Q: What does GGA-PBE give for the (110) surface of zinc-blende ZnSe in F-43m (11.9 Å film)?
A: The IP is 5.56 eV.
Measurements on it find an ionisation energy of 6.82 eV ((110) face).

Q: What does LDA give for a nanosheet of GeSb2SeTe3 in R3m, #160 (1-layer slab) (remark: doubtful)?
A: The IP is 5.45 eV.

Q: What does HSEsol give for the (11-20) surface of Mg3P2 in P-3m1 (10.3 Å film)?
A: The IP is 4.79 eV.

Task: estimate the PBE+D3(BJ) result for a (1 0 0) slab of GeSiO4 in P21, #4 (thickness t = 8.8 Å).
Answer: IP 8.26 eV